In the lab, MgSiO3 (R-3) shows a highest zone-centre phonon of 802 cm⁻¹ (powder, 293 K, Raman spectroscopy). magnesium metasilicate (space group Cm) was studied in rigid-ion Morse (force field) (remark: doubtful: it relaxed to a cell whose proportions differ from the given one's by over 8%; without LO-TO splitting), where its maximum zone-center phonon frequency (no LO-TO splitting) equals 964 1/cm.
Within GGA-PBEsol, ordered Sn₀.₂Si₀.₈C (space group Imm2) (ε_biax = -1% in the (001) plane) (remark: without LO-TO splitting) is found to have a maximum zone-center phonon frequency (no LO-TO splitting) of 880 1/cm.
Within SevenNet-l3i5 (machine-learned potential), VMo2Si6 (space group Fmmm) (remark: without LO-TO splitting) is found to have a maximum zone-center phonon frequency (no LO-TO splitting) of 449 1/cm.
Within LDA, Sr3ZrTi2O9 (space group Cmmm) (remark: without LO-TO splitting) is found to have a maximum zone-center phonon frequency (no LO-TO splitting) of 851 1/cm.
tungstic oxide (space group P4/nmm) (ε_biax = +0.75% in the (001) plane) was studied in GGA-PBEsol (remark: without LO-TO splitting), where its maximum zone-center phonon frequency (no LO-TO splitting) equals 1006 1/cm.
Within r²SCAN, a sheet of CdH2O2 (remark: without LO-TO splitting) is found to have a maximum zone-center phonon frequency (no LO-TO splitting) of 3860 1/cm.
Within MACE-MPA-0 (machine-learned potential), sodium metatantalate (space group R3c) (remark: without LO-TO splitting) is found to have a maximum zone-center phonon frequency (no LO-TO splitting) of 929 1/cm.
Experimentally, unstrained BAs (zinc blende, F-43m) has a highest zone-centre phonon of 698 cm⁻¹ (single crystal, 294 K, Raman spectroscopy). boron monoarsenide (space group P6₃/mmc) (ε_biax = -3% in the (0001) plane) was studied in LDA (remark: without LO-TO splitting), where its maximum zone-center phonon frequency (no LO-TO splitting) equals 952 1/cm.
In experiments on WSe2 (P63/mmc), the highest zone-centre phonon is 310 cm⁻¹ (resonant Raman scattering). 2H-tungsten(IV) selenide (space group P6₃/mmc) was studied in optB88-vdW (remark: without LO-TO splitting), where its maximum zone-center phonon frequency (no LO-TO splitting) equals 295 1/cm.
Within LDA, rock-salt YSe (space group Fm-3m) (+2.4% biaxial strain in the (001) plane) (remark: without LO-TO splitting) is found to have a maximum zone-center phonon frequency (no LO-TO splitting) of 230 1/cm.
Experiment gives Al4C3 (R-3m) a highest zone-centre phonon of 864 cm⁻¹ (the highest of six Raman-active modes, at room temperature, by Raman spectroscopy, on a powder). Within PET-MAD-S 1.6+D3(BJ) (machine-learned potential), rhombohedral tetraaluminium tricarbide (ε_biax = +1.5% in the (0001) plane) (remark: without LO-TO splitting) is found to have a maximum zone-center phonon frequency (no LO-TO splitting) of 884 1/cm.
CaAl2S4 (space group Fd-3m) was studied in GGA-PBEsol (remark: without LO-TO splitting), where its maximum zone-center phonon frequency (no LO-TO splitting) equals 397 1/cm.